First-principles data

| Compound | Symmetry | Case | lab value | Theory | Remark | Result |
|---|---|---|---|---|---|---|
| rhombohedral bismuth ferrite | No. 161 | +3.6% biaxial strain in the (0001) plane, other dimensions held | BiFeO3 (R3c): ordered moment = 3.9 μB (for Fe, give or take 0.2, including the spin that spreads onto neighbouring oxygen, at 5 K, by inelastic neutron scattering, on a single crystal) | mBJ | - | directional harmonic mean hole mass ⟨1/mh*⟩⁻¹ 2.689 m0; highest spin moment of any atom 4.012 μ_B |
| Li3Te4SbO12 | No. 1 | - | - | DFT-PBE | - | computed Eg^dir 2.589 eV |
| Li2TaNbS6 | No. 146 | -1% biaxial strain in the (0001) plane | - | DFT-PBE | doubtful | average high-frequency dielectric constant 14.58; n∞ (orientational average) 3.818 |
| VTiSi2 | No. 65 | +3% uniaxial strain along [001] | - | DFT-r2SCAN | - | DOS within ~0.2 eV of EF 0.613 states/eV per atom; Fermi-surface average of vF 3.474 10⁵ m/s; uniaxial tensile stress (negative in compression) 4.874 GPa |
| beta-quartz silica | - | at 5 GPa | SiO2 (P6222) at ambient pressure: volume = 13.23 Å³/atom (diffraction) | DFT (LDA) | - | volume 12.9 Å³ per atom |
| CoAgCu | Imm2 | at 3 GPa | - | DFT-PBEsol | - | volume 12.7 Å³ per atom |
| zinc-blende SiGe | F-43m | - | - | DFT-PBE | - | shear modulus (VRH average) 56.21 GPa; E_Hill 134.5 GPa; total energy with respect to the Pm structure -8.68 meV/atom; Poisson's ratio νH in the Hill approximation 0.197; empirically estimated Vickers hardness 8.488 GPa |
| FeCoNi2B4 | Cm | - | - | DFT-PBE | - | volume 8.0 Å³ per atom |